LiBaB<sub>9</sub>O<sub>15</sub> [R-3c]; rVV10; calculated minimum direct band gap: 5.26 eV
B33 ZrNi [Cmcm]; B3LYP; Θ<sub>D</sub>: 307 K [observed: Debye temperature = 270 K (CrB type)]
B1 magnesium sulfide, crystal structure from r2SCAN with D4 dispersion; DFT (r2SCAN); electronic part of the relative permittivity (ε<sub>el</sub>): 4.90 [observed: electronic permittivity = 5.11 (rock-salt)]
CsGeB<sub>3</sub>O<sub>7</sub> [Pna2<sub>1</sub>]; hybrid DFT (HSE06); cell parameter a: 9.615 angstrom; b-axis length: 10.103 angstrom; c: 7.028 angstrom [observed: a = 9.542, b = 9.823, c = 7.009 Å (293 K, diffraction, on the paper's own axes)]
LiN<sub>3</sub> (lithium azide) [C2/m]; revPBE; average volume per atom: 12 A^3/atom
chalcopyrite silver aluminum telluride; r2SCAN+rVV10, corrected for spin-orbit coupling; enthalpy of formation: -0.4 eV/atom
celestine (strontium sulfate) [Pnma]; revPBE+D3; average volume per atom: 13 A^3/atom [observed: volume = 12.79 Å³/atom (diffraction)]
A15 trivanadium silicide; optB86b-vdW; elastic stiffness coefficient c<sub>33</sub>: 239 GPa; elastic stiffness coefficient c<sub>44</sub>: 67.3 GPa; elastic stiffness coefficient c<sub>66</sub>: 67.3 GPa [observed: C44 = 81 GPa (A15)]